First-principles data

formula  space group  system  lab value  theory  mean atomic volume [Å^3/atom]
monoclinic V3NbO8  P2/m  -  -  GGA-PBEsol  10.3
rhombohedral PdCo3Si4  R3  +1% biaxial strain in the (10-10) plane  -  WC  11.6
CoPtPdNi  Cmmm  +1% uniaxial strain along [001]  -  GGA-PBE  13.5
Co2ZnSn  P4/mmm  spins alternating (100) planes  -  GGA-PBEsol  13.0
A15 PbV3  -  -  volume = 15.04 Å³/atom (diffraction)  GGA-PBEsol  15.2
orthorhombic TaTiSiGe  Pmmm  -3% biaxial strain in the (010) plane  -  GGA-PBE  15.3
hexagonal germanium monosulfide  P63mc  at 2 GPa  GeS (Pnma) at ambient pressure: volume = 20.48 Å³/atom (diffraction)  r²SCAN  24.2
orthorhombic Cd2AgAu  Pmm2  -  Cd2AgAu (Fm-3m): volume = 18.35 Å³/atom (diffraction)  MACE-MPA-0 (machine-learned potential)  19.5
hexagonal ReMoSe4  P-6m2  -  -  PBE+D3(BJ)  19.4
BiSb3Se3Te3  R3m  -1.5% biaxial strain in the (001) plane  -  rev-vdW-DF2  29.9
rhombohedral ordered Ga0.5Al0.5N  R3m  R3m order with 25% unlike pairs  -  SevenNet-0+D3(BJ) (machine-learned potential)  11.0
NbMoN2  P-6m2  -  -  MACE-MPA-0 (machine-learned potential)  10.4
hexagonal close-packed magnesium  -  -  volume = 23.24 Å³/atom (diffraction)  GGA-PBEsol  22.4
hexagonal MoSeTe  P-6m2  -  -  DFT-LDA  21.6
Ta2NbTiN4  P3m1  +0.5% biaxial strain in the (0001) plane  -  GGA-PBEsol  10.2
monoclinic ordered W0.75Mo0.25S0.5Te1.5  Pm  at 2 GPa  -  PBE+D3(BJ)  22.1